Simulation summary

| formula | space group | case | method | remark | result | experiment |
|---|---|---|---|---|---|---|
| PtSSnTe₃ | P3m1, no. 156 | ε_[11-20] = +1%, uniaxial | HSE06+D3(BJ) | - | lowest optical phonon at the zone centre (negative if imaginary) 42.47 cm⁻¹ | - |
| ordered In₀.₅Al₀.₅P | P3m1, no. 156 | biaxially strained by -1.5% in the (0001) plane | PBEsol | - | lowest optical phonon at the zone centre (negative if imaginary) 69.25 cm⁻¹; mean lattice thermal conductivity at 300 K 35.23 W/(m K); lattice thermal conductivity across the c axis at 300 K 38.95 W/(m K); lattice thermal conductivity along the c axis at 300 K 27.79 W/(m K); mean lattice thermal conductivity at 300 K with a single isotope of each element 35.34 W/(m K) | - |
| MoPt₄ | I4/m, no. 87 | - | HSE12 | - | volume 14.9 Å³/atom | - |
| half-Heusler GePdTi | - | biaxially strained by -1.5% in the (110) plane | HSE06 | - | volume 16.8 Å³/atom | unstrained GePdTi (P-62m): volume = 15.52 Å³/atom (293 K, diffraction) |
| Ba2PdSe | R-3m | - | PBEsol | - | hole mass (harmonic mean over directions) 0.332 m_e; shear modulus (Hill average) 17.93 GPa; Young's modulus (Hill average) 46.17 GPa; elastic constant C11 58.25 GPa; elastic constant C12 21.17 GPa | - |
| Mg₂N₂OSSc₂ | I4/mmm, no. 139 | - | r²SCAN | doubtful: the cell and its end members may not have kept one structure | energy of mixing from MgScNO and MgScNS in the P4/mmm structure 53.46 meV/atom | - |
| ordered Sn₀.₁₂₅Si₀.₈₇₅ | P-4m2, no. 115 | biaxially strained by -1% in the (001) plane | PBEsol | - | energy relative to the unstrained cell 2.102 meV/atom; mean in-plane stress, positive in tension -1.542 GPa | - |
| AlLaLiZn₂ | Imm2, no. 44 | - | r²SCAN | - | density of states within about 0.2 eV of the Fermi level 0.715 states/eV per atom; Drude plasma energy (mean over directions) 4.209 eV; resistivity times mean free path, ρλ (mean over directions) 13.41 10⁻¹⁶ Ω m² | - |
| CuLaSi₂ | R-3m, no. 166 | - | r²SCAN | - | resistivity times mean free path, ρλ (in the basal plane) 19.01 10⁻¹⁶ Ω m²; resistivity times mean free path, ρλ (along c) 33.93 10⁻¹⁶ Ω m² | - |
| BaSbAs | Amm2 | - | HSE06 | - | bulk modulus 35 GPa | - |
| B3As2Sb | I-4m2 | at 2.5 GPa | PET-OMat-S (machine-learned potential) | - | mean lattice thermal conductivity at 300 K 270.4 W/(m K); lattice thermal conductivity across the c axis at 300 K 329.6 W/(m K); mean lattice thermal conductivity at 300 K with a single isotope of each element 320.4 W/(m K) | - |
| AuCu₂PdPt | Cm, no. 8 | pressurized to 10 GPa | PET-OMat-S (machine-learned potential) | - | volume 13.8 Å³/atom | - |
| CaAuN | P42/mmc | - | PBEsol | - | shear modulus (Hill average) 43.78 GPa; Young's modulus (Hill average) 114.4 GPa; elastic constant C11 271.1 GPa; elastic constant C12 85.23 GPa; elastic constant C13 39.93 GPa; elastic constant C33 112.7 GPa | - |
| CoAlSb | F-43m | - | optPBE-vdW | - | elastic constant C44 51.09 GPa; Poisson's ratio (Hill average) 0.298; longitudinal speed of sound in a polycrystal 5.144 km/s; transverse speed of sound in a polycrystal 2.761 km/s; elastic Debye temperature 355.3 K | - |
| ordered In₀.₆Al₀.₄Sb | I-4m2, no. 119 | - | MS-PBEl | - | volume 33.2 Å³/atom | - |
| S₄VZr | Cm, no. 8 | - | r2SCAN+D3(BJ) | - | mean distance from the V site to its 6 nearest neighbours 2.406 Å | - |